Calculated properties

Q: What does LDA give for β-copper(I) tetraiodomercurate(II) (uniaxial ε_[110] = +2.4%, ε_⊥ = 0)?
A: The computed band gap is 0.28 eV.
Experiment gives Cu2HgI4 (I-42m) a band gap of 1.96 eV (film, optical measurement).